Computed values

We ran DFT-HSE06 on MgCdMn2Te4 (R3m, #160) (remark: not the ground state) and found that its C44 is 11.77 GPa, its largest local spin magnetic moment μ_spin is 4.695 Bohr magnetons, its Hill-averaged Poisson ratio is 0.345, its longitudinal acoustic velocity (polycrystalline average) is 3.512 km/s, its polycrystalline shear wave velocity is 1.708 km/s and its Debye temperature derived from elastic moduli is 176.8 K. When body-centered cubic Ar (under 4 GPa) is calculated with HSE06+D3, the theoretical minimum vertical band gap is 10.83 eV. Experimentally, Ar (fcc, Fm-3m) at ambient pressure has a band gap of 14.15 eV. We ran DFT (LDA) on spinel NiCo2S4 ((001)-plane biaxial strain: -3%) and found that its average DOS within approximately ±0.4 eV of the Fermi level is 0.530 states/eV per atom. When CrVNbN3 (I4mm, #107) is calculated with DFT-PBEsol (remark: doubtful), the average DOS within approximately ±0.2 eV of the Fermi level is 0.633 states/eV per atom, the spin polarisation of the electronic states near the Fermi level is -13.93 %, the largest local spin magnetic moment μ_spin is 2.110 Bohr magnetons, the magnetocrystalline anisotropy per atom (positive favours an easy axis over an easy plane) is 0.007 meV/atom, the magnetocrystalline anisotropy energy density (positive for an easy axis) is 0.115 MJ/m³ and the mL (most magnetic element) is -0.035 Bohr magnetons. When Pb5SnSe6 (P-3m1, #164) (+3% strain along the [0001] axis, no transverse cell relaxation) is calculated with DFT-HSE06, the ⟨dNN⟩ is 3.097 angstrom, the shortest center-to-vertex distance in the Sn coordination polyhedron is 3.056 angstrom and the maximum first-shell Sn–neighbour separation r_max is 3.056 angstrom. We ran DFT-PBEsol on HfZr2CoNi2Al3 (Amm2, #38) (+2% biaxial (001) strain at constant perpendicular cell length) and found that its theoretical bandgap is 0.00 eV. We ran r2SCAN+SOC on GeBi2S2Te2 (Pmm2, #25) and found that its atomic volume is 31.4 Å³ per atom. When As2S2Te (R3m, #160) is calculated with rev-vdW-DF2, the hole effective mass mh* harmonically averaged over directions is 0.359 m_e. We ran vdW-DF3-opt1 on TaNiAgAl (F-43m, #216) and found that its average DOS within approximately ±0.2 eV of the Fermi level is 0.596 states/eV per atom and its average electron speed at the Fermi level is 3.057 10⁵ m/s. We ran r2SCAN+rVV10 on SbOBr (P4/nmm, #129) ((001)-plane biaxial strain: +4.5%) (remark: doubtful) and found that its hole effective mass mh* harmonically averaged over directions is 0.860 m_e. We ran HSE06+BSE on ZnO2 (Pa-3) (+1.5% uniaxial strain along [111]) and found that its lowest direct exciton binding energy is 1.093 eV, its energy of the lowest optically active exciton is 3.478 eV and its n(589 nm) with excitonic effects is 1.914. We ran DFT-HSE06 on Mn8Sn (I4/mmm, #139) (uniaxially strained by +2% along [001]) and found that its atomic volume is 11.4 Å³ per atom. When RuCo2NiRhAl5 (Amm2, #38) is calculated with MACE-MPA-0 (machine-learned potential), the frequency of the lowest Γ-point optical mode (negative values denote imaginary frequencies) is 90.36 cm^-1. When Sr2PdH4 (I4/mmm, #139) (in the unit cell of Ca2PdH4) is calculated with SOGGA11, the incompressibility is 65 GPa. When SiGe4C3 (I-42m, #121) is calculated with rSCAN, the atomic volume is 14.1 Å³ per atom. We ran rMS-RPBEl on NaLiPb2S3 (Cm, #8) (remark: doubtful: it includes the strain energy of another functional's geometry) and found that its formation enthalpy is -0.72 eV atom⁻¹. When BaLa2Co (R-3m, #166) is calculated with AM05, the average DOS within approximately ±0.2 eV of the Fermi level is 0.906 states/eV per atom and the average electron speed at the Fermi level is 3.118 10⁵ m/s. When Pt4Au3 (R3, #146) is calculated with PET-OMAD-S (machine-learned potential), the incompressibility is 221 GPa. We ran DFT-r2SCAN on Ag2GeSTe2 (Cmc2_1, #36) and found that its maximum first-shell Ag–neighbour separation r_max is 2.877 angstrom. We ran evGW@r2SCAN on HNiOCl (Cm, #8) (up-up-down magnetic order) and found that its theoretical bandgap is 6.11 eV. When SnWO5 (C2, #5) (uniaxially strained by +2% along [010]) is calculated with DFT-HSE06, the theoretical minimum vertical band gap is 3.983 eV. We ran DFT-HSE06 on Sr2Co2In (Immm) (spins alternating (001) planes) (remark: doubtful: the cell isn't fully relaxed) and found that its net magnetic moment μ is 0.00 μB per atom. When ZnV2O6 (C2, #5) (uniaxially strained by -1% along [100]) is calculated with DFT-HSE06, the theoretical minimum vertical band gap is 4.148 eV. Experimentally, unstrained ZnV2O6 (C2/m) has a smallest direct gap of 2.6 eV (powder, diffuse reflectance). When Cu2HgGeSe2Te2 (Fmm2) is calculated with DFT (LDA), the average DOS within approximately ±0.4 eV of the Fermi level is 0.158 states/eV per atom.